{"compound": "rutile WO2", "space_group": "P42/mnm", "system": "(110) surface, 14.0 Å film", "method": "PBE", "work function [eV]": 5.14, "experiment": "WO2 (P21/c): work function = 4.95 eV"}
{"compound": "Mg2Sn(10-10) surface", "space_group": "P-62m", "system": "d_slab = 14.6 Å", "method": "LDA", "work function [eV]": 3.76}
{"compound": "MnFeCo2", "space_group": "P4mm", "system": "(110) surface, 5.1 Å film", "method": "PBEsol", "work function [eV]": 4.66}
{"compound": "Ti4C3N(11-20) surface", "space_group": "R-3m", "system": "d_slab = 6.0 Å", "method": "PBEsol", "work function [eV]": 3.58}
{"compound": "TaS2", "space_group": "R-3m", "system": "sheet, 4-layer slab", "method": "PBE+D3(BJ)", "work function [eV]": 5.07, "experiment": "TaS2 (P63/mmc): work function = 5.6 eV"}
{"compound": "YCI", "system": "sheet", "method": "LDA", "work function [eV]": 4.64}
{"compound": "TiNbB2(010) surface", "space_group": "Amm2", "system": "d_slab = 8.2 Å", "method": "PBE", "work function [eV]": 3.89}
{"compound": "VCrPt4", "space_group": "C2/m", "system": "(100) surface, 4.2 Å film", "method": "PBE", "remark": "not the ground state", "work function [eV]": 5.35}
{"compound": "CoAl", "system": "(100) film, ~8 Å thick, indexed on the ordered crystal's axes", "method": "LDA", "work function [eV]": 4.55}
{"compound": "anti-rutile Ti2N(100) surface", "system": "d_slab = 9.9 Å", "method": "PBE", "work function [eV]": 3.30}
{"compound": "B1 InN(110) surface", "system": "d_slab = 11.5 Å", "method": "r2SCAN", "work function [eV]": 4.54}
{"compound": "orthorhombic TiNiSi", "space_group": "Pnma", "system": "(100) surface, 9.2 Å film", "method": "PBEsol", "work function [eV]": 4.57}